DFT results

Crystal, Symmetry, Case, Functional, Remark, Result, measured
Ga5As2Sb3, R3m, uniaxial [0001] strain of -3%, PBE, -, ΔE vs. the undeformed cell 7.683 meV per atom; axial stress under uniaxial loading (tensile positive) -2.891 GPa, -
Ti2PdNiSi4, Pm, -, PBEsol, -, volume per atom 13.8 Å3/atom, -
orthorhombic SnSe, Pnma, "ε_biax = +2.4% in the (100) plane, all other strains zero", GLLB-SC, -, hole effective mass (harmonic mean over directions) 0.344 m_0, "unstrained SnSe (orthorhombic Pnma (layered, black-phosphorus-like)): hole mass 0.2 m_e (Shubnikov-de Haas oscillations)"
Sr2TiMoO6, I4/m, -, PBE, doubtful, maximum local spin moment 0.245 μ_B, -
Ag3Ni2In, P-6m2, -, rSCAN, -, average DOS within approximately ±0.2 eV of the Fermi level 0.582 states/eV per atom, -
Pb3ZrNb2O9, Cm, -, PBEsol, -, calculated density 8.490 g/cm3; ⟨dNN⟩ 2.132 angstrom; unit-cell parameter a 10.08 angstrom; length of lattice vector b 5.807 angstrom; lattice parameter c 6.965 angstrom; interaxial angle β in the conventional cell 90.29 degrees, -
Ga2InAl2N5, R3m, -, SevenNet-l3i5 (machine-learned potential), -, volume per atom 9.9 Å3/atom, -
stannite-type Cu2FeSnSe4, -, -, PBEsol, not the ground state, volume per atom 22.2 Å3/atom, -